Task: estimate the PBE+U result for Rb4KFe3O6 [I-42d].
Answer: largest on-site spin moment 4.110 Bohr magnetons

Task: estimate the BLYP result for strontium manganese trioxide (SrMnO3) [Pm-3m] (remark: not the ground state).
Answer: largest on-site spin moment 2.462 Bohr magnetons
When it is measured, the ordered moment is 2.6 μB (for Mn, 77 K, neutron diffraction).

Task: estimate the DFT-PBE result for CoZnO2 [P3m1] (spins alternating (10-10) planes).
Answer: largest on-site spin moment 2.251 Bohr magnetons

Task: estimate the DFT-PBE result for MoVSe4 [P-6m2].
Answer: largest on-site spin moment 1.198 Bohr magnetons

Task: estimate the DFT-PBE result for Hf9V4As [P63/mmc].
Answer: largest on-site spin moment 0.000 Bohr magnetons

Task: estimate the DFT-PBE result for ScFe4Ni5Al2 [P4/mmm].
Answer: largest on-site spin moment 2.430 Bohr magnetons

Task: estimate the DFT-PBE result for a nanosheet of GdYBr6 (+1% biaxial strain in its plane).
Answer: largest on-site spin moment 6.767 Bohr magnetons, total energy per atom referenced to zero strain 0.588 meV/atom and avg. in-plane σ2D (tension > 0) 0.192 N/m

Q: What does DFT-r2SCAN give for HfTi2VO8 [Pmmm] (+3.6% shear strain between [010] and [001])?
A: The largest on-site spin moment is 0.869 Bohr magnetons.

Q: What does PBE+U give for Cs2V4O9 [P4_2/m]?
A: The largest on-site spin moment is 1.070 Bohr magnetons.

Q: What does DFT-PBE give for Ba2SbVO6 [P4/mmm] (spins alternating (100) planes)?
A: The largest on-site spin moment is 1.146 Bohr magnetons and the energy relative to the solution obtained from ferromagnetic initial spins is 64.99 meV per V atom.

Q: What does DFT-PBE give for V2TaNbO8 [Immm] (spins alternating (110) planes)?
A: The largest on-site spin moment is 1.569 Bohr magnetons and the energy relative to the solution obtained from ferromagnetic initial spins is 101.5 meV per V atom.

Task: estimate the DFT-r2SCAN result for a nanosheet of iron(III) oxychloride (FeOCl).
Answer: largest on-site spin moment 4.101 Bohr magnetons